First-principles data

With HSE06, we obtain for Mo₂CoP (Amm2, no. 38) (with the lattice vectors of Ta₂CoP) a calculated band gap of 0.00 eV.
With LDA, we obtain for Mo₂ReS₅Te (Cm, no. 8) a calculated band gap of 0.00 eV.
With PBEsol, we obtain for GaAl2B2N5 (Imm2) a calculated band gap of 2.64 eV.
With WC, we obtain for Pb₃SnSe₄ (C2/m, no. 12) (remark: doubtful: the gap is so narrow that the bands may be crossed or inverted) a calculated band gap of 0.02 eV.
In experiments on unstrained Ta2O5 (phase not stated), the band gap is 3.9 eV. With r2SCAN+D3(BJ)-ATM+SOC, we obtain for Ta₂O₅ (C2/m, no. 12) (biaxially strained by +1% in the (100) plane) a calculated band gap of 3.59 eV.
With HSE06, we obtain for CaGa₂Sb₂O₇ (R32, no. 155) a calculated band gap of 4.32 eV.
In experiments on RuAl (Pm-3m), the band gap is 0 eV (metallic, no gap). Calculations on CsCl-type RuAl with HSE06 yield a calculated band gap of 0.00 eV.
With HISS+SOC, we obtain for In3AlP2Sb2 (Pmm2) a calculated band gap of 1.02 eV.